DFT results

With DFT-r2SCAN, we obtain for LiPd2Cu9 (P-3m1) a V/N of 12 A^3/atom.
With PET-MAD-S 1.6 (machine-learned potential), we obtain for ordered BeMgS0.5Te1.5 (Pmm2) a V/N of 25 A^3/atom.
Calculations on Ti2Cu4Ni2B (I4/mmm) with SevenNet-l3i5 (machine-learned potential) yield a V/N of 12 A^3/atom.
Calculations on Nb2MoCo (P4/mmm) (+1.2% uniaxial deformation along [001]) with DFT-PBEsol yield a V/N of 15 A^3/atom.
Calculations on Ti2V3Fe (R-3m) with DFT-PBEsol yield a V/N of 14 A^3/atom.
Calculations on CoSi2 (I4/mcm) with DFT-HSE06 yield a V/N of 12 A^3/atom. In the lab, CoSi2 (Fm-3m) shows a volume of 12.87 Å³/atom (diffraction).
With TPSS, we obtain for ordered ScSe0.5Te0.5 (R3m) a V/N of 23 A^3/atom.
Calculations on ScV3B8 (P6/mmm) with DFT-r2SCAN yield a V/N of 8 A^3/atom.